Simulation summary

In2LuAlSe2S4 [P1]
functional: MACE-MPA-0+D3(BJ) (machine-learned potential)
incompressibility: 74 GPa

AuCu3 [P6_3/mmc]
functional: LAK
calculated electronic band gap: 0.00 eV
expt.: AuCu3 (Fm-3m): band gap = 0 eV (a metal, no gap)

ZrNiCuIn [F-43m]
functional: PBEsol
average volume per atom: 15.5 A^3/atom

NiB [I41/amd]
functional: LDA
average volume per atom: 7.7 A^3/atom
expt.: NiB (Cmcm): volume = 8.02 Å³/atom (diffraction)

CaGaAlSe4 [Cmcm]
functional: PET-OMat-S (machine-learned potential)
G_VRH: 16.10 GPa
Young's modulus (Voigt–Reuss–Hill average): 42.95 GPa
highest Γ-point phonon frequency of the simulation cell: 369.1 1/cm
VRH Poisson's ratio: 0.334
longitudinal sound speed in the polycrystalline material: 4.037 km s⁻¹
S-wave velocity of the polycrystalline material: 2.017 km s⁻¹

BeZnHg4Se4Te2 [Cm], P = 4 GPa
functional: PBEsol
lowest zone-centre optic mode frequency (negative when imaginary): 15.80 1/cm

ZrS2 [P6_3mc], under biaxial strain of -3% in the (0001) plane
functional: RS-DDH
calculated electronic band gap: 1.37 eV
expt.: unstrained ZrS2 (P-3m1): band gap = 1.82 eV

MgCd2HgTe4 [P3m1]
functional: PBEsol
remark: doubtful: two programs disagree under PBEsol
κ_L along the c axis at 300 K: 1.825 W/(m·K)

Rb2LiSb [F-43m]
functional: MACE-MPA-0+D3(BJ) (machine-learned potential)
lowest zone-centre optic mode frequency (negative when imaginary): 77.22 1/cm

ReO3-type CaHfF6
functional: r2SCAN-L
calculated minimum direct energy gap: 7.747 eV

TaRu5Al4 [P4/mmm]
functional: r2SCAN
lowest zone-centre optic mode frequency (negative when imaginary): 69.69 1/cm

AuC4N3 [Ima2]
functional: rVV10
remark: doubtful: it relaxed to a cell whose proportions differ from the given one's by over 8%; without LO-TO splitting
highest optical phonon frequency at Γ: 2222 1/cm

LaCuZn2Ge [Fmm2]
functional: PET-MAD-S 1.6 (machine-learned potential)
highest Γ-point phonon frequency of the simulation cell: 228.5 1/cm

AgH2N [P-42_1m]
functional: LDA
remark: without LO-TO splitting
highest optical phonon frequency at Γ: 3173 1/cm

YIn2SbTe6 [Pm]
functional: r2SCAN+rVV10
calculated minimum direct energy gap: 0.889 eV

GaAl3P3Sb [Cm], -2% uniaxial strain along [010]
functional: r2SCAN
strain energy per atom: 3.571 meV atom⁻¹
axial stress under uniaxial loading (tensile positive): -2.568 GPa

InGa2AlSb4 [Amm2]
functional: r2SCAN+D4
remark: doubtful: it includes the strain energy of another functional's geometry
heat of formation: -0.20 eV/atom

NaBrF2 [P6_3/mmc], -1% axial strain in the [0001] direction
functional: r2SCAN
lattice parameter a: 3.780 angstrom
lattice parameter c: 11.66 angstrom
ρ: 3.241 g/cm3
average nearest-neighbor distance: 2.085 angstrom
minimum first-shell distance around Br: 1.989 angstrom
longest center-to-vertex distance in the Br coordination polyhedron: 1.989 angstrom

SrMgSi [P42/mmc]
functional: vdW-DF3-opt1
mean density of states in a window of roughly ±0.2 eV centred on E_F: 0.241 states/eV per atom

SrLiN [I4mm]
functional: PBEsol
calculated electronic band gap: 1.08 eV

HfZrCN [I4_1md]
functional: PBEsol
incompressibility: 260 GPa

ZrNbMo4 [P-3m1], with the lattice vectors of WNbMo4
functional: PET-OMat-S (machine-learned potential)
lowest zone-centre optic mode frequency (negative when imaginary): 172.7 1/cm

SnWO5 [Cm]
functional: HSE06
remark: doubtful: it includes the strain energy of another functional's geometry
heat of formation: -1.79 eV/atom

In2Ga3N5 [I-4m2]
functional: PBEsol
remark: without LO-TO splitting
highest optical phonon frequency at Γ: 653 1/cm

LaHgBiO [P4/nmm]
functional: r2SCAN
heat of formation: -1.68 eV/atom

KLiMgSe2 [I-4m2]
functional: vdW-DF-cx
remark: without LO-TO splitting
highest optical phonon frequency at Γ: 384 1/cm

TaCoSi [F-43m]
functional: PBEsol+DMFT
calculated electronic band gap: 1.13 eV

W3NbSi8 [P4/mmm]
functional: PBEsol
remark: without LO-TO splitting
highest optical phonon frequency at Γ: 440 1/cm

Ag2PdSn [P4/mmm]
functional: r2SCAN
mean density of states in a window of roughly ±0.4 eV centred on E_F: 0.373 states/eV per atom
highest Γ-point phonon frequency of the simulation cell: 174.7 1/cm

Na2Ga2OSe3 [C2], uniaxial ε_[010] = +1%, ε_⊥ = 0
functional: r2SCAN
lowest zone-centre optic mode frequency (negative when imaginary): 61.18 1/cm
average high-frequency dielectric constant: 4.706
n_avg (long-wavelength limit, mean over directions): 2.169

AgMn2InTe4 [I-42m], under biaxial strain of -0.75% in the (001) plane
functional: mBJ
net magnetization: 0.00 μ_B/atom

Pd3Zn [Pm-3m]
functional: PBEsol
average volume per atom: 14.2 A^3/atom